Calculated properties

| compound | symmetry | system | functional | remark | result | experiment |
|---|---|---|---|---|---|---|
| trigonal TiRu2MoN4 | P-3m1, #164 | - | SevenNet-0 (machine-learned potential) | without LO-TO splitting | highest Γ-point phonon frequency 588 cm^-1 | - |
| cubic Kr | Fm-3m, #225 | at 4 GPa | DFT-LDA | - | CBM effective mass 0.33 m0 | Kr (solid, Fm-3m) at ambient pressure: electron mass = 0.5 m_e (from Wannier series of methyl iodide impurity, impurity absorption spectra) |
| trigonal In2B4PSb5 | P3m1, #156 | -0.75% biaxial strain in the (0001) plane | r²SCAN+rVV10 | - | cell volume per atom 21.6 A^3/atom | - |
| Hf5As4 | I4/m | - | HSE12s | - | theoretical band gap 0.00 eV | - |
| RbMnSb | P4/nmm | - | DFT-LDA | - | maximum local spin moment 3.625 Bohr magnetons | ordered moment = 4.22 μB (powder, for Mn, 9.9 K, neutron diffraction) |
| orthorhombic La2YBiO4Te2 | Amm2, #38 | -2% uniaxial strain along [010] | DFT (PBEsol) | - | cell volume per atom 20.2 A^3/atom | - |
| rhombohedral Mg2NiGaO6 | R3, #146 | +1% biaxial strain in the (0001) plane | MACE-MPA-0 (machine-learned potential) | - | cell volume per atom 10.1 A^3/atom | - |
| triclinic InSeO3H | P-1, #2 | - | DFT (PBEsol) | - | optical absorption threshold at 10 per micron 3.401 eV; reflectance (589 nm) 15.95 %; 589 nm refractive index 2.330; extinction coefficient at 589 nm 0.000; 193 nm refractive index 1.997; extinction coefficient at 193 nm 1.332 | - |
| CaMgCu2As2 | P-3m1 | - | DFT-LDA | - | cell volume per atom 17.1 A^3/atom | - |
| triclinic C14H14N4O6 | P-1, #2 | +3% uniaxial strain along [100] | rVV10 | - | theoretical band gap 1.86 eV | - |
| Hf2VS2Se4 | P-3m1 | - | r²SCAN+rVV10 | - | DOS within ~0.2 eV of EF 0.239 states/eV per atom; near-EF spin polarization 77.18 %; maximum local spin moment 1.425 Bohr magnetons | - |
| trigonal Mn2GeBr6 | P-31m, #162 | P-31m order with 67% unlike pairs | DFT-LDA | - | maximum local spin moment 4.259 Bohr magnetons | - |